Calculated properties

1. GaAlB2N4 [P3m1]: PBE+D3(BJ) density of states within about 0.2 eV of the Fermi energy 0.351 states/eV per atom
2. YNbO4 [P-4m2]: DFT-PBEsol V/N 11.3 Å^3/atom; vs experiment: YNbO4 (C2/c): volume 12.22 Å³/atom (diffraction)